DFT results

crystal	symmetry	system	functional	remark	result	lab value
ordered PuSe₀.₂₅S₀.₇₅	Pm3̄m	(001) in-plane biaxial strain of +0.8%	SevenNet-l3i5 (machine-learned potential)	-	energy relative to the unstrained cell 1.505 meV/atom; mean in-plane stress, positive in tension 1.305 GPa	-
As₃Ga₃In₂Sb₂	R3m	-0.75% axial strain in the [0001] direction	r2SCAN	-	energy relative to the unstrained cell 0.571 meV/atom; uniaxial stress, positive in tension -0.778 GPa	-
HfInS₂	R3̄m	-	MS1	-	formation energy -1.15 eV/atom	-
FeO₆Sb₂	P3̄1m	P3̄1m ordering, 33% unlike pairs	HSE06	-	magnetic moment 0.45 μB/atom	-
Sn3GeSi10	R3m	-	MS2	doubtful: it includes the strain energy of another functional's geometry	formation energy 0.14 eV/atom	-
AuBiSn	I4mm	-	HSE06	doubtful	mean Fermi velocity 9.525 10⁵ m/s	-
zincblende titanium monocarbide	-	-	PBEsol	-	bulk modulus 173 GPa	TiC (rock-salt, Fm-3m): bulk modulus = 242 GPa
Ba₂Cu₂SeTe₂	C2/m	-	HSE06	-	formation energy -1.28 eV/atom	-
As₂CePd	P4/nmm	-	PBEsol	-	formation energy -0.95 eV/atom	-
FeSbTe	P2₁/c	-	PBEsol	-	formation energy -0.23 eV/atom	-
KRbTe₅	Cm	-	N12	without LO-TO splitting	highest zone-center phonon 160 cm-1	-
GeTi	P6₃/mmc	-	r2SCAN	-	volume 21.4 Å³/atom	-
ordered Si₀.₅Ge₀.₃Sn₀.₂	Cm	-	r2SCAN	-	formation energy 0.07 eV/atom	-
Ag₂AlBaMg	I4̄m2	uniaxial ε_[110] = +1%, ε⊥ = 0	PBEsol	-	density of states within about 0.2 eV of the Fermi level 0.568 states/eV per atom; energy relative to the unstrained cell 0.437 meV/atom; uniaxial stress, positive in tension 0.628 GPa	-
P₃Sc₇	P6₃mc	-	r²SCAN+SOC	-	density of states within about 0.4 eV of the Fermi level 0.855 states/eV per atom	-
Ni2In-type barium difluoride	-	-	r²SCAN+D3(BJ)	-	volume 16.5 Å³/atom	BaF2 (Fm-3m): volume = 19.86 Å³/atom (diffraction)
PdIn5	P4/mmm	+0.75% uniaxial strain along [110]	HSE06	-	density of states within about 0.2 eV of the Fermi level 0.357 states/eV per atom	-
As₂In₅N₂P	Imm2	-	AM05	doubtful: it includes the strain energy of another functional's geometry	formation energy -0.04 eV/atom	-
ordered Zn₄Al₀.₅Ga₀.₅	C2/m	-	r2SCAN	-	density of states within about 0.2 eV of the Fermi level 0.276 states/eV per atom	-
FeGaMnV	F4̄3m	+2.4% axial strain in the [111] direction	r2SCAN	doubtful	volume 13.5 Å³/atom	-
oxygen difluoride (OF₂)	Pnma	4 GPa	HSEsol	-	computed band gap 4.91 eV	-
Zn2LaBiO6	R-3	+5.4% shear strain between [11-20] and [1-100]	N12	-	computed band gap 1.99 eV	-
WMo8	I4/mmm	-	PBEsol	-	density of states within about 0.2 eV of the Fermi level 0.607 states/eV per atom; shear modulus (Hill average) 130.9 GPa; Young's modulus (Hill average) 340.7 GPa; elastic constant C11 504.9 GPa; elastic constant C12 172.1 GPa; elastic constant C13 178.0 GPa	-
Nb₇Sn	I4/mmm	-	GFN1-xTB (tight binding)	-	volume 18.5 Å³/atom	-